DFT results

| Compound | Symmetry | System | Functional | Remark | Result | experiment |
|---|---|---|---|---|---|---|
| Cd4TeSe3 | R3m | - | r2SCAN+rVV10 shifted to the HSE06 gap | - | n_o(589 nm) 2.77; index of refraction for c-polarized light (589 nm) 2.75 | - |
| Y2MgZr | P4/mmm | - | DFT-r2SCAN | - | first-neighbor distance r(Y–Zr) 3.35 angstrom; first-neighbor distance r(Y–Mg) 3.39 angstrom | - |
| V4Mo3Cr2 | C2/m | - | DFT-r2SCAN | - | reflectance (λ = 450 nm) 58 %; reflectance (λ = 550 nm) 61 %; reflectance (λ = 633 nm) 60 %; reflectance (λ = 650 nm) 60 % | - |
| Na2Al(OH)4Cl | P4/nmm | - | r2SCAN + spin-orbit coupling | - | valence-band spin splitting Δ_v 0.00 meV; valence-band spin-splitting coefficient α 0.00 eV Å; conduction-electron spin splitting 0.00 meV; spin-splitting parameter α of the conduction band 0.00 eV Å | - |
| tetragonal La₂NiIr₄Si₃ | P4̄m2 | 193Ir Mössbauer spectrum | DFT-r2SCAN | - | ⟨δ⟩ relative to Ir metal 0.67 mm/s | - |
| orthorhombic Ti₃Cu₃Ga₂ | Pmmm | - | DFT-r2SCAN | - | volume-specific absorption cross-section σ_abs/V of a small sphere in H₂O (400–700 nm) 17 μm²/μm³; volume-specific absorption cross-section σ_abs/V of a small sphere in H₂O (700–1350 nm) 5.9 μm²/μm³ | - |
| monoclinic Y₆C₃Cl₅ | C2/m | - | DFT-r2SCAN | - | ΔH_f -1.70 eV atom⁻¹ | - |
| tetragonal La₂MgCoAl | P4/mmm | - | DFT-r2SCAN | - | fractional change in magnetic moment per fractional change in volume 3.49; B 49.9 GPa | - |
| tetragonal CrMn₂Co | P4/mmm | - | DFT-r2SCAN | - | calculated band-gap energy 0.00 eV | - |
| monoclinic RbGeI₂Br | Cm | - | r2SCAN+rVV10 | - | calculated SOC-corrected minimum direct gap 0.60 eV | - |
| orthorhombic Y₄Si₇ | Pmm2 | - | DFT-r2SCAN | - | average partial charge on yttrium by Bader partitioning 1.61 e; average partial charge on silicon by Bader partitioning -0.92 e | - |
| tetragonal LiTh₂Ir₄Si₃ | P4̄m2 | - | DFT-r2SCAN | - | bare Drude plasma energy 3.16 eV; smallest eigenvalue of the unscreened plasma frequency tensor 2.79 eV; lowest-energy plasmon 17.54 eV; fraction of incident sunlight absorbed by an opaque specimen 50 %; visible transmittance T_vis at a film thickness of 10 nm 25 %; bandwidth of hyperbolic dispersion 0.00 eV | - |
| monoclinic K₂Mn(SO₄)F₃ | P2₁/c | - | DFT-HSE06 | - | calculated direct band gap 3.62 eV | - |
| cubic Rb₄TlNi₃F₁₂ | Im3̄m | - | r2SCAN+U | - | electron occupation of the 3d subshell per nickel atom 8.1; mean energy of the filled nickel 3d states measured from the valence band edge -3.48 eV; electron occupation of the 2p subshell per fluorine atom 5.7; mean energy of the filled fluorine 2p states measured from the valence band edge -4.22 eV | - |
| rhombohedral As₂S₃ | R3̄m | - | r2SCAN+rVV10 | - | zz component of the As electric-field-gradient tensor in its principal axis system -0.20 ×10²¹ V/m²; asymmetry parameter of the electric field gradient at As 0.00; magnitude of e²qQ/h at the As site 1.51 MHz; highest nuclear quadrupole resonance frequency of arsenic 0.755 MHz | As2S3 (P21/c): NQR frequency 71.94 MHz (for As, the higher of two lines of ⁷⁵As, at room temperature, by spin-echo nuclear quadrupole resonance, on a coarse powder) |
| orthorhombic Ta₅Rh | Cmmm | - | DFT-r2SCAN | - | N(E_F) 0.65 per eV per atom | - |
| Na6TeO6 | R-3 | - | DFT-r2SCAN | - | electron effective mass m* 0.42 m_0 | - |
| orthorhombic In₂Sn₂Bi₃ | Cmmm | - | r2SCAN+rVV10 | elastically unstable | mass per unit volume 8.77 g/cm3 | - |
| tetragonal Mg₄MnTe₅ | I4̄ | - | DFT-HSE06 | - | calculated direct band gap 3.28 eV; calculated E_g (with SOC) 3.06 eV | - |
| tetragonal TaVW₆ | P4/mmm | - | DFT-r2SCAN | - | N(E_F) 0.37 per eV per atom | - |
| tetragonal La₂Pd₄ZnAl₃ | P4̄m2 | - | DFT-r2SCAN | - | mean La Bader volume 22.2 Å3; mean Pd Bader volume 26.7 Å3; mean Zn Bader volume 15.4 Å3; mean Al Bader volume 10.0 Å3 | - |
| monoclinic RbIrF₅ | C2/c | 193Ir Mössbauer spectrum | DFT-r2SCAN | - | Ir isomer shift relative to Ir metal -1.84 mm/s | - |
| Y3Ag3HfTe8 | R-3m | - | r2SCAN + spin-orbit coupling | - | valence-band spin splitting Δ_v 0.00 meV; valence-band spin-splitting coefficient α 0.00 eV Å; conduction-electron spin splitting 0.00 meV; spin-splitting parameter α of the conduction band 0.00 eV Å | - |
| triclinic Cu₂Au₂Se₇ | P1̄ | - | r2SCAN+rVV10 | - | elastic constant C11 33.3 GPa; elastic constant C12 12.9 GPa; elastic constant C13 23.0 GPa; elastic constant C22 51.6 GPa; elastic constant C23 14.7 GPa; elastic constant C33 63.7 GPa | - |
| Ba3CoTa2O9 | P-3m1 | - | r2SCAN+U | - | K_0 152 GPa | - |
| monoclinic Mn₂CoGaN | C2/m | - | DFT-r2SCAN | - | zz component of the Mn electric-field-gradient tensor in its principal axis system -8.46 ×10²¹ V/m²; asymmetry parameter of the electric field gradient at Mn 0.17; magnitude of e²qQ/h at the Mn site 67.5 MHz; highest nuclear quadrupole resonance frequency of manganese 20.1 MHz; zz component of the Co electric-field-gradient tensor in its principal axis system -6.86 ×10²¹ V/m²; asymmetry parameter of the electric field gradient at Co 0.48 | - |
| Zn5MnO4(BO3)2 | Pmc21 | - | r2SCAN+U | - | average partial charge on zinc by Bader partitioning 1.39 e; average partial charge on manganese by Bader partitioning 1.95 e; average partial charge on boron by Bader partitioning 2.41 e; average partial charge on oxygen by Bader partitioning -1.37 e | - |
| orthorhombic LiLa₄AlO₈ | Cmmm | - | DFT-r2SCAN | - | electron effective mass along a 0.50 m_0; m_e* along c 0.50 m_0; m_e* along b 0.78 m_0 | - |
| Sc2Co5B4 | Fmmm | - | DFT-r2SCAN | - | real dielectric function ε_1(633 nm) -2.2; imaginary relative permittivity (2nk) at 633 nm 18 | - |
| orthorhombic HfPd₃In₂ | Cmmm | - | DFT-r2SCAN | - | N(E_F) 0.30 per eV per atom | - |
| YTa3N6 | P21/m | - | DFT-HSE06 | - | calculated direct band gap 1.30 eV; calculated E_g (with SOC) 1.29 eV; calculated SOC-corrected minimum direct gap 1.29 eV | - |
| K2Mn2O3 | P21/c | - | r2SCAN+U | - | mean K Bader volume 18.6 Å3; mean Mn Bader volume 12.6 Å3; mean O Bader volume 16.4 Å3 | - |